Computed values

At the r²SCAN level, neutral interstitial Al (Al<sub>i</sub>) in Ba<sub>3</sub>AlN<sub>3</sub> in P6<sub>3</sub>/m, hexagonal (42-atom host supercell) shows a computed largest energy gap near the Fermi level of 0.269 eV and a computed HOMO-LUMO energy gap ΔE<sub>HL</sub> of 0.269 eV.
According to r²SCAN, Ag on the Cu site (AgCu) in YCuTe<sub>2</sub> in P2/m, monoclinic (x_Ag = 12.5%) has a computed largest energy gap near the Fermi level of 0.517 eV and a computed HOMO-LUMO energy gap ΔE<sub>HL</sub> of 0.517 eV. When undoped YCuTe2 (low-temperature trigonal, P-3m1) is measured, the band gap is 0.6 eV (ceramic).
According to r²SCAN, Cu on the Fe site (CuFe) in betaII-Li<sub>2</sub>FeSiO<sub>4</sub> (1 in every 4 substituted) has a computed largest energy gap near the Fermi level of 0.903 eV and a computed HOMO-LUMO energy gap ΔE<sub>HL</sub> of 0.000 eV.
According to r²SCAN, Mn substituting for Y in Y2C3N6 in C2/m (12.5% Mn) has a computed largest energy gap near the Fermi level of 1.585 eV and a computed HOMO-LUMO energy gap ΔE<sub>HL</sub> of 0.680 eV.
At the B3PW91 level, neutral antisite Sb on the Na sublattice (SbNa) in CsNa<sub>2</sub>SbSe<sub>4</sub> in I-42m, tetragonal (32-atom host supercell) (remark: doubtful) shows a computed largest energy gap near the Fermi level of 1.305 eV.
According to r²SCAN, Zr on the Ga site (ZrGa) in tetragonal AgGaS<sub>2</sub> (x_Zr = 10%) has a computed largest energy gap near the Fermi level of 1.632 eV and a computed HOMO-LUMO energy gap ΔE<sub>HL</sub> of 0.000 eV. In the lab, undoped AgGaS2 (chalcopyrite, I-42d) shows a band gap of 2.7 eV (298 K).
At the HSE level, MgCrO<sub>4</sub> in C2/m, monoclinic shows a computed largest energy gap near the Fermi level of 3.936 eV and a computed HOMO-LUMO energy gap ΔE<sub>HL</sub> of 3.936 eV.
At the HSE06+D3(BJ) level, a neutral interstitial Li atom (Li<sub>i</sub>) in Se in P2<sub>1</sub>2<sub>1</sub>2<sub>1</sub>, orthorhombic (32-atom host supercell) shows a computed largest energy gap near the Fermi level of 0.879 eV, a computed HOMO-LUMO energy gap ΔE<sub>HL</sub> of 0.879 eV, a net spin magnetization integrated over the cell of 1 μ_B and a largest single-site spin moment (m<sub>max</sub>) of 0.265 μ_B. In the lab, undoped Se (trigonal) shows a band gap of 1.85 eV (at low temperature).